1. In2GaAlSb3As (P1): DFT-HSE06 mean atomic volume 30.2 Å^3/atom
2. stannite Cu₂CdSnSe₄ (I4̄2m), +4.5% strain along [001], no Poisson relaxation: HSEsol theoretical minimum direct band gap 0.584 eV, strain energy 12.22 meV per atom, tension-positive uniaxial stress 3.561 GPa [expt.: unstrained Cu2CdSnSe4 (I-42m): band gap = 0.96 eV]
3. HfSi₂GeO₈ (Immm): DFT-PBEsol (remark: without LO-TO splitting) highest phonon wavenumber at q = 0 (without LO–TO splitting) 910 1/cm
4. Nb-Mo compound Nb₅Mo₃ (P4/mmm), at a pressure of 3 GPa: WC theoretical energy gap 0.00 eV